CrP (Pnma): calculated and measured properties

### Formation energy
| source | value | notes |
|---|---|---|
| r2SCAN | -0.571 eV/atom | calculated |
| r2SCAN+rVV10 | -0.585 eV/atom | calculated |
| expt. | -124.2 kJ/mol, or -0.6434 eV/atom | formation enthalpy, 298.15 K, chemical vapour transport equilibria |
| expt. | -124 kJ/mol, or -0.643 eV per atom | formation enthalpy, give or take 0.044, at 298 K, by chemical transport |
| expt. | -106.7 kJ/mol, or -0.5529 eV/atom | formation enthalpy, 298 K, relative to red phosphorus |

### Volume
| source | value | notes |
|---|---|---|
| r2SCAN | 13.92 Å³/atom | calculated |
| r2SCAN+rVV10 | 13.72 Å³/atom | calculated |
| expt. | 12.47 Å³/atom | diffraction |

### Density
| source | value | notes |
|---|---|---|
| r2SCAN+rVV10 | 5.02 g/cm³ | calculated |
| r2SCAN | 4.95 g/cm³ | calculated |
| expt. | 5.49 g/cm³ | X-ray |
| expt. | 5.5 g/cm³ | single crystal, 300 K, electrolytic crystals, specific gravity |
| expt. | 5.46 g/cm³ | MnP type, powder, direct density measurement |